compound, space group, system, functional, remark, result, experiment
Cd4Mn6TeS3Se6, Pm, -, PBEsol+DMFT, -, largest paramagnetic-state d-shell local moment at long times 4.800 μB; maximum equal-time d-shell moment 4.821 μB, -
rhombohedral Mg₅ZnSSe₅, "R3, no. 146", -, HSE, -, calculated density 3.382 g/cc; ⟨d_NN⟩ 2.481 Å; lattice constant a 7.199 Å; unit cell dimension c 20.14 Å; mean bond length between the Zn site and its 4 nearest neighbours 2.476 Å, -
tetragonal Sc₄CoRu₃C₈, "I4̄2m, no. 121", under 1.5 GPa, PET-OMAD-S (machine-learned potential), -, average volume per atom 11.0 A^3/atom, -
monoclinic bismuth diselenide, "C2/m, no. 12", (001) in-plane biaxial strain of +0.75%, r²SCAN+D3(BJ), -, average volume per atom 28.1 A^3/atom, -
tetragonal Nb₅MoPt₄, "P4/mmm, no. 123", -, vdW-DF3-opt2, -, average DOS within approximately ±0.2 eV of the Fermi level 1.040 states/eV per atom, -
rhombohedral InB₄N₂P₃, "R3m, no. 160", -, r²SCAN+rVV10, -, average volume per atom 11.2 A^3/atom, -
trigonal AuCo₅Sn₆, "P3̄m1, no. 164", -, r²SCAN, -, formation energy 0.03 eV atom⁻¹, -
orthorhombic Li₂HgSiS₂Se₂, "Fmm2, no. 42", -, LDA, -, theoretical energy band gap 1.15 eV, -
orthorhombic TiMo₂Pt₂Al₄, "C222, no. 21", under 4 GPa, r²SCAN, -, average volume per atom 15.0 A^3/atom, -
Cu2InGaO4, P-6m2, -, AM05, -, theoretical energy band gap 0.41 eV, -
rhombohedral SiSb₂Te₄, "R3m, no. 160", "R3m site ordering, fraction of unlike pairs = 30%", PET-OMAD-S (machine-learned potential), doubtful: it includes the strain energy of another functional's geometry, total energy minus that of the R3̄m configuration in which 40% of pairs are unlike -1.033 meV atom⁻¹, -
monoclinic Si₂HCl₅, "P2₁/c, no. 14", "ε_[001] = +3.6%, uniaxial", LDA, -, theoretical E_g^dir 4.696 eV, -
C8H24Ga2N2, P21/c, -, vdW-DF3-opt1, -, average volume per atom 8.6 A^3/atom, -
Fe2PtPd2Ni2, C2/m, -, TM, -, total magnetic moment per atom 1.21 Bohr magnetons per atom, -
hexagonal Sc₃C₂Ge, "P6₃/mmc, no. 194", (112̄0) in-plane biaxial strain of -1.5%, MACE-MPA-0 (machine-learned potential), -, strain energy 4.966 meV atom⁻¹; ⟨σ_∥⟩ (tension positive) -3.500 GPa, -
tetragonal Li₂BeSnSe₄, "I4̄, no. 82", under 1.5 GPa, DD-r²SCANH, -, theoretical energy band gap 3.32 eV, -
trigonal barium zinc oxide, "P3₁21, no. 152", (101̄0) in-plane biaxial strain of -1.6%, GGA-PBEsol, -, strain energy 3.523 meV atom⁻¹; ⟨σ_∥⟩ (tension positive) -2.051 GPa, -
monoclinic Bi₂AlS₄I, "C2/m, no. 12", "(001) in-plane biaxial strain of +2%, no out-of-plane cell relaxation", r²SCAN, -, ⟨d_NN⟩ 2.624 Å; shortest S nearest-neighbour distance 2.348 Å; longest S–X distance (X = first-shell neighbor) 2.669 Å, -
hexagonal Ni₃Sn, "P6₃/mmc, no. 194", -, GGA-PBEsol, -, average volume per atom 12.4 A^3/atom, volume = 12.89 Å³/atom (diffraction)
orthorhombic Ni₂GeSi, "Pmc2₁, no. 26", -, WC, -, theoretical energy band gap 0.00 eV, -
rhombohedral zinc metagermanate, "R32, no. 155", -, r²SCAN, -, calculated density 6.324 g/cc; ⟨d_NN⟩ 1.920 Å; lattice constant a 5.043 Å; unit cell dimension c 13.31 Å; mean bond length between the Zn site and its 6 nearest neighbours 2.119 Å, -
Cu3AgTiTe4, I222, "-2.4% biaxial strain in the (001) plane, other dimensions held", r²SCAN, -, strain energy 11.56 meV atom⁻¹; ⟨σ_∥⟩ (tension positive) -3.132 GPa, -
trigonal Ca₃SrNb₂O₉, "P3̄m1, no. 164", -, GGA-PBEsol, without LO-TO splitting, ω_max(Γ) 872 cm⁻¹, -
triclinic PbAuF₅, "P1̄, no. 2", -, HSE, -, θ_D from elastic constants 136.0 K, -